monoclinic Rb2PNO6 (Pm, monoclinic); AM05; E_form -1.57 eV/atom
InGa3N4 (P3m1), +0.5% biaxial strain in the (0001) plane; GW (G₀W₀@PBE); calculated minimum vertical band gap 1.225 eV [measured: In0.25Ga0.75N (alloy, wurtzite, P63mc): band gap = 2.71 eV (film, spectroscopic ellipsometry)]